Calculated properties

| Compound | Space group | System | Method | Remark | Computed band gap Eg [eV] | observed |
|---|---|---|---|---|---|---|
| Sc₃TaCo₄ | #123 | (001) biaxial strain, ε = -2% | PBEsol | - | 0.00 | - |
| MgZrSe₂ | #194 | - | QSGW | - | 0.78 | - |
| U₂Co₃Si | #194 | (0001) biaxial strain, ε = +3.6% | PBEsol | - | 0.00 | - |
| zinc-blende beryllium telluride | - | under uniaxial strain of -2.4% in the [110] direction | LDA | - | 1.54 | unstrained BeTe (zincblende, F-43m): band gap 2.7 eV |
| half-Heusler TiPtGe | - | sheared by +1.2% between the [001] and [110] axes | DD-r2SCANH | - | 1.38 | - |
| SrBiFeNbO6 | R3 | -1.5% biaxial strain in the (0001) plane | rSCAN | - | 0.33 | - |
| CaMgAu₂Si₂ | #164 | - | r2SCAN | - | 0.00 | - |
| indium monosulfide | #58 | under uniaxial strain of +1% in the [001] direction | TASK | - | 2.65 | unstrained InS (orthorhombic, Pnnm): band gap 1.9 eV |
| rock-salt barium sulfide | - | - | TASK | - | 3.56 | band gap 3.81 eV (NaCl structure, 2 K, indirect, X-Gamma) |
| silica | #9 | - | evGW0@r2SCAN | - | 9.11 | SiO2 (quartz, P3121): band gap 9.0 eV (approximate) |
| antimony telluride | #164 | - | HSE06+D3 | - | 0.60 | Sb2Te3 (phase not stated): band gap 0.3 eV (approximate value, p-type) |
| melilite-type Sr₂MnGe₂OS₆ | - | ISPIN = 1 | PBEsol | - | 0.00 | Sr2MnGe2OS6 (P-421m): band gap 3.51 eV (optical) |
| Pb₃Si₃C₈ | #160 | lattice fixed to that of Ge₃Si₃C₈ | HSE06 | - | 0.00 | - |
| Hg₄CdS₃Se₂ | #160 | - | vdW-DF | - | 0.00 | - |
| CaAl₂As₂ | #194 | lattice fixed to that of CaTl₂As₂ | HSE06 | - | 0.34 | - |
| Pb2SBr2 | R-3m | - | DD-RSH-CAM | - | 2.33 | - |
| palladium silicide | #189 | (101̄0) biaxial strain, ε = +1% | HISS | - | 0.00 | unstrained Pd2Si (P-62m): band gap 0 eV (a metal, no gap) |
| pyrochlore bismuth iridate | - | - | LAK | - | 0.00 | band gap 0 eV (a metal, no gap) |
| VGaF₃ | #221 | (001) biaxial strain, ε = +2% | HSE06 | - | 1.81 | - |
| Sc₂PbZrO₆ | #146 | - | HSE06 | - | 4.35 | - |
| GeSe3 | P21/m | +1.6% biaxial strain in the (001) plane, other dimensions held | r2SCAN+rVV10 | doubtful: the gap is so narrow that the bands may be crossed or inverted | 0.13 | GeSe3 (amorphous): optical gap 2.12 eV (film, evaporated, annealed at 250 C, Tauc plot) |
| InGeTe₃ | #148 | (0001) plane strained biaxially by -4.5%, remaining dimensions unchanged | PBEsol0 | doubtful | 1.21 | - |
| Ge2SeTe | Pmn21 | +1.2% biaxial strain in the (010) plane | evGW0@r2SCAN | - | 1.05 | - |
| C₆H₈O₄ | #2 | - | rVV10 | - | 2.98 | - |
| NbNi₂ | #227 | (001) biaxial strain, ε = -0.8% | WC | - | 0.00 | - |
| hcp aluminum | #194 | ε = +1.6% along [0001], all other strain components zero | r2SCAN+D3(BJ) | - | 0.00 | unstrained Al (phase not stated): band gap 0 eV (a metal, no gap) |
| Zn6S2Te3Se | P1 | at 1 GPa | GLLB-SC | - | 2.05 | - |
| Al2B4N5P | P3m1 | - | rev-vdW-DF2 | - | 0.00 | - |
| Hf₅In₃ | #65 | - | HSE12s | - | 0.00 | - |
| NaO2Cl | Cmcm | - | B1WC | - | 3.64 | - |
| chalcopyrite magnesium silicon arsenide | - | - | CAM-B3LYP | - | 4.47 | band gap 1.83 eV |
| Ba₄Mg₄AsP₃O₂ | #38 | (010) biaxial strain, ε = -3% | HSE06 | - | 0.78 | - |